crystal, symmetry, system, method, remark, result, measured
LiCaN, P42/mmc, -, HSE06, -, calculated width of the largest electronic gap close to EF 2.010 eV; calculated electronic gap between occupied and empty levels 2.010 eV, -
anti-Ruddlesden–Popper Ca4Bi2O, -, "S substitutional on O, 1 in every 5 substituted", r2SCANh, -, calculated width of the largest electronic gap close to EF 1.710 eV; calculated electronic gap between occupied and empty levels 1.710 eV, -
SnZnO2, "Pm, monoclinic", -, HSE06, -, calculated width of the largest electronic gap close to EF 1.928 eV; calculated electronic gap between occupied and empty levels 1.928 eV, -
Zn5STe4, "Cm, monoclinic", "P substitutional on Te (site 2 of 2), 1 in every 12 substituted", PBEsol, -, calculated width of the largest electronic gap close to EF 0.952 eV; calculated electronic gap between occupied and empty levels 0.000 eV, -
Sn3GeO5, "P21, monoclinic", "neutral vacancy on the O sublattice (site 4 of 5), supercell size: 36 atoms", HSE06, -, calculated width of the largest electronic gap close to EF 2.220 eV; calculated electronic gap between occupied and empty levels 2.220 eV, -
MgCdS2, "P3m1, trigonal", -, PBEsol, -, calculated width of the largest electronic gap close to EF 1.767 eV; calculated electronic gap between occupied and empty levels 1.767 eV, -
LiCuGa2Se4, "I-42m, tetragonal", "Zn substitutional on Ga, 1 in every 10 substituted", HSE06, -, calculated width of the largest electronic gap close to EF 1.647 eV; calculated electronic gap between occupied and empty levels 0.000 eV, -
Ga6Al2N5P3, "Pm, monoclinic", "neutral vacancy on the Ga sublattice (site 4 of 6), supercell size: 32 atoms", HSE06, -, calculated width of the largest electronic gap close to EF 0.350 eV; calculated electronic gap between occupied and empty levels 0.000 eV, -
Mg3Cd3Se4Te2, "P3m1, trigonal", "As substitutional on Te (next to 4 Cd), 1 in every 8 substituted", HSE06, doubtful, calculated width of the largest electronic gap close to EF 1.233 eV; total spin moment ms of the cell 0.000 μ_B; highest spin moment of any atom 0.000 μ_B, -
BiTlF6, "R-3, rhombohedral", -, HSE06, -, calculated width of the largest electronic gap close to EF 3.950 eV; calculated electronic gap between occupied and empty levels 3.950 eV, -
As2O3, -, "Ge substitutional on As (site 2 of 2) in a sheet, 1 in every 8 substituted", PBEsol, -, calculated width of the largest electronic gap close to EF 2.529 eV; calculated electronic gap between occupied and empty levels 0.820 eV, -
Ga4Se3S, "Pmn21, orthorhombic", "neutral vacancy on the Ga sublattice (site 4 of 4), supercell size: 32 atoms", HSE06+D3(BJ), doubtful, calculated width of the largest electronic gap close to EF 1.036 eV; total spin moment ms of the cell 0.500 μ_B; highest spin moment of any atom 0.071 μ_B, -
Zr2TiGeO8, "P1, triclinic", -, PBEsol, -, calculated width of the largest electronic gap close to EF 2.998 eV; calculated electronic gap between occupied and empty levels 2.998 eV, -
ZrS3, "P21/m, monoclinic", "Y substitutional on Zr, 1 in every 8 substituted", r2SCAN+rVV10, -, calculated width of the largest electronic gap close to EF 1.306 eV; calculated electronic gap between occupied and empty levels 0.000 eV, undoped ZrS3 (P21/m): band gap 1.91 eV
LaAuO3, "P21/m, monoclinic", "Zn substitutional on Au, 1 in every 6 substituted", HSE06, -, calculated width of the largest electronic gap close to EF 1.986 eV; calculated electronic gap between occupied and empty levels 1.241 eV; total spin moment ms of the cell 1 μ_B; highest spin moment of any atom 0.259 μ_B, -
HgO, "C2/c, monoclinic", "neutral vacancy on the Hg sublattice, supercell size: 36 atoms", LDA, doubtful, calculated width of the largest electronic gap close to EF 0.605 eV, "undoped HgO (montroydite, Pnma): band gap 1.9 eV"
Cs3RbAu2P2, Pm, "neutral P vacancy (6-fold site), 32-atom cell", HSE06, -, calculated width of the largest electronic gap close to EF 0.811 eV; highest spin moment of any atom 0.021 μ_B, -
K2As3, "Fmmm, orthorhombic", "Ba substitutional on K (8-fold site), 1 in every 12 substituted", HSE06, -, calculated width of the largest electronic gap close to EF 0.624 eV; calculated electronic gap between occupied and empty levels 0.000 eV, -
Ni3Se4O10Cl2, C2/m, -, r2SCAN+rVV10, not the ground state, calculated width of the largest electronic gap close to EF 2.497 eV; calculated electronic gap between occupied and empty levels 2.497 eV, -
Na2NiGaF7, Imma, "Pb substituting for Na (site 1 of 2), 1 in 8", r2SCAN+rVV10, not the ground state, calculated width of the largest electronic gap close to EF 2.674 eV; calculated electronic gap between occupied and empty levels 0.000 eV, -
CaY2O4, "Fd-3m, cubic", "Pb substitutional on Y, 1 in every 16 substituted", HSE06, -, calculated width of the largest electronic gap close to EF 2.722 eV; calculated electronic gap between occupied and empty levels 1.078 eV; total spin moment ms of the cell 1 μ_B; highest spin moment of any atom 0.218 μ_B, -
γ-Ni2SiO4, -, -, SCAN0, "doubtful: the step to a band edge, which was taken from another method's bands, may not hold here", calculated width of the largest electronic gap close to EF 6.389 eV; calculated electronic gap between occupied and empty levels 6.389 eV, -
GaAl2PSb2, "Cm, monoclinic", "neutral vacancy on the Sb sublattice, supercell size: 30 atoms", HLE17, doubtful, calculated width of the largest electronic gap close to EF 0.589 eV; calculated electronic gap between occupied and empty levels 0.000 eV, -
chalcopyrite CdGeAs2, -, "W substitutional on Ge, 1 in every 8 substituted", HSE06, -, calculated width of the largest electronic gap close to EF 0.230 eV; calculated electronic gap between occupied and empty levels 0.230 eV; total spin moment ms of the cell 2 μ_B; highest spin moment of any atom 1.336 μ_B, undoped CdGeAs2 (I-42d): band gap 0.57 eV
WSeTe, Pmmn, "neutral Se-on-Te antisite, 24-atom cell", rVV10, -, calculated width of the largest electronic gap close to EF 0.794 eV; calculated electronic gap between occupied and empty levels 0.794 eV, -
SrZn2P2, "I4/mmm, tetragonal", "Ag substitutional on Zn, 1 in every 10 substituted", HSE06, -, calculated width of the largest electronic gap close to EF 0.533 eV; calculated electronic gap between occupied and empty levels 0.000 eV, "undoped SrZn2P2 (P-3m1): band gap 1.7 eV (powder, diffuse reflectance)"
Mg3BN3, "P4/mmm, tetragonal", "P substitutional on N (6-fold site), 1 in every 24 substituted", HSE06, -, calculated width of the largest electronic gap close to EF 0.679 eV; calculated electronic gap between occupied and empty levels 0.679 eV, -
tetragonal GeO2, -, "Pb substitutional on Ge, 12.5% Pb doping", HSE06, -, calculated width of the largest electronic gap close to EF 3.026 eV; calculated electronic gap between occupied and empty levels 3.026 eV, "undoped GeO2 (rutile, P42/mnm): band gap 4.68 eV (10 K, optical absorption)"
MgCdZn2Te4, Amm2, "Hg substituting for Zn, 1 in 8", PBEsol, -, calculated width of the largest electronic gap close to EF 0.989 eV; calculated electronic gap between occupied and empty levels 0.989 eV, -
NaAuPbSe2, P-1, "In substituting for Pb, 1 in 6", PBEsol, -, calculated width of the largest electronic gap close to EF 0.324 eV; calculated electronic gap between occupied and empty levels 0.000 eV, -
Cu2HgSiS3Te, "Cm, monoclinic", -, HSE06, -, calculated width of the largest electronic gap close to EF 1.230 eV; calculated electronic gap between occupied and empty levels 1.230 eV, -
Cs2NaCoF6, "R-3m, rhombohedral", -, r2SCAN0, doubtful, calculated width of the largest electronic gap close to EF 5.274 eV, -